[SevenNet-l3i5+D3(BJ) (machine-learned potential)] MgCd2HgS4 (Cm, monoclinic): Voigt–Reuss–Hill shear modulus = 13.51 GPa, E_VRH = 37.48 GPa, ν (Hill average) = 0.388, polycrystalline longitudinal elastic wave velocity v_l = 3.888 km/s, shear sound speed (polycrystalline) = 1.666 km/s, Debye temperature from elastic constants = 192.6 K
[DFT (PBEsol)] Ge3Si3N8 (R3, rhombohedral) (remark: doubtful): hole effective mass m_h* harmonically averaged over directions = 1.458 m_e
[DFT-LDA] TiSnS4 (I-4, tetragonal), uniaxially strained by +3% along [001], zero transverse strain: ΔE vs. the undeformed cell = 3.041 meV atom⁻¹, applied uniaxial stress (σ > 0 for tension) = 1.365 GPa
[r2SCAN meta-GGA] NbWCr2N2 (P4/nmm, tetragonal), P4/nmm ordering, 50% unlike pairs: N(E) within ~0.4 eV of E_F = 0.402 states/eV per atom
[BLYP] InI3, sheet: calculated direct gap E_g,dir = 1.559 eV
[DFT (PBE)] TiVO3 (R-3, rhombohedral), +2% equibiaxial strain in (11-20), other strain components zero: magnetization M = 0.00 μB/atom
[PBE+D3(BJ)] Zr4SSe6Te (P3m1, trigonal), -0.5% (0001) biaxial strain: lattice strain perpendicular to the (0001) planes = 0.207 %
[r2SCAN meta-GGA] Sc2Al (P6_3/mmc, hexagonal): mean atomic volume = 21.3 Å³/atom
[DFT-LDA] Mg4Hg2SeSTe4 (C2, monoclinic) (remark: doubtful: it includes the strain energy of another functional's geometry): E_form = -0.69 eV per atom
[DFT (PBE)] IrPt (C2/m): lattice parameter a = 9.161 Å, b = 2.782 Å, lattice parameter c = 4.799 Å, D_calc = 21.36 g/cm3, mean nearest-neighbor separation = 2.707 Å, β angle of the conventional unit cell = 99.97 degrees
[DFT (PBEsol)] BaCaHf2O6 (P4/mmm, tetragonal): mean atomic volume = 13.9 Å³/atom
[DFT (PBEsol)] SnGe6Si (P3m1, trigonal), uniaxially strained by +3% along [0001], zero transverse strain: calculated E_g = 0.00 eV
[optB88-vdW] ZrWS4 (P2/m, monoclinic): mean atomic volume = 20.1 Å³/atom
[PET-OMat-S (machine-learned potential)] W3Ge2Si4 (Cm, monoclinic), +1.5% (100) biaxial strain: ΔE vs. the undeformed cell = 9.054 meV atom⁻¹, mean in-plane stress σ_∥ (positive = tensile) = 6.566 GPa
[HSE06@PBE] cubic lead(II) fluoride, -3% (111) biaxial strain: calculated direct gap E_g,dir = 5.786 eV; vs experiment: unstrained PbF2 (CaF2 type, Fm-3m): band gap 5.0 eV (approximate)
[HSE06@PBE] BiSb3Se3Te3, 2D slab: calculated direct gap E_g,dir = 1.432 eV
[MACE-MPA-0 (machine-learned potential)] Pb3S2Se (P-3m1, trigonal): mean atomic volume = 28.3 Å³/atom
[MACE-MPA-0 (machine-learned potential)] La4Y2O9 (R3, rhombohedral): mean atomic volume = 15.7 Å³/atom
[DFT (PBEsol)] Cs2InGaSe4 (I-42m): hole effective mass m_h* harmonically averaged over directions = 0.552 m_e, Voigt–Reuss–Hill shear modulus = 11.60 GPa, E_VRH = 29.63 GPa, elastic modulus C11 = 36.93 GPa, elastic modulus C12 = 11.02 GPa
[DFT (PBEsol)] MnFe2Ni9 (P-3m1, trigonal): lattice parameter a = 4.942 Å, lattice parameter c = 6.057 Å, D_calc = 9.007 g/cm3, mean nearest-neighbor separation = 2.461 Å, minimum first-shell coordination distance d_min of Ni = 2.457 Å, longest Ni bond length in the first coordination shell = 2.486 Å
[MACE-MPA-0 (machine-learned potential)] MnGeO3 (R3c), -1.2% biaxial strain in the (0001) plane: ΔE vs. the undeformed cell = 3.784 meV atom⁻¹, mean in-plane stress σ_∥ (positive = tensile) = -4.739 GPa
[HSE06@PBE] BaAl2SnO6 (R32, rhombohedral), under 5 GPa: calculated direct gap E_g,dir = 1.714 eV
[HSEsol] spinel magnesium indium oxide: calculated E_g = 3.44 eV
[HSE06 hybrid DFT] ScGa2AlO6 (P-6m2, hexagonal): calculated direct gap E_g,dir = 4.354 eV
[DFT (PBE)] Sr2TiZrO6 (I4/m, tetragonal): mean atomic volume = 13.2 Å³/atom
[DFT (PBE)] PtNiGeSi (P21), +3% biaxial strain in the (100) plane, other dimensions held (remark: doubtful: it includes the strain energy of another functional's geometry): ΔE vs. the undeformed cell = -8.882 meV atom⁻¹
[DFT (PBE)] Mn3Co6Al2Sb (P-3m1, trigonal): N(E) within ~0.4 eV of E_F = 0.459 states/eV per atom, largest atomic spin magnetic moment = 2.935 μB
[optB88-vdW] VPtTe4 (P2/m, monoclinic): magnetization M = 0.27 μB/atom
[MACE-MPA-0 (machine-learned potential)] CuCo2BiO4 (C2/m), at 10 GPa: mean atomic volume = 11.2 Å³/atom
[PET-OMat-S (machine-learned potential)] NdOCl (P4/nmm), +1% uniaxial strain along [100]: ΔE vs. the undeformed cell = 0.511 meV atom⁻¹, applied uniaxial stress (σ > 0 for tension) = 0.920 GPa
[DFT (PBE)] stishovite (silica), under 4 GPa: calculated direct gap E_g,dir = 5.081 eV; vs experiment: SiO2 (P42/mnm) at ambient pressure: optical gap 8.75 eV (single crystal, 290 K, optical absorption threshold)
[MACE-MPA-0 (machine-learned potential)] Cs2SbCl6 (I41/amd), -3% biaxial strain in the (100) plane: mean atomic volume = 35.0 Å³/atom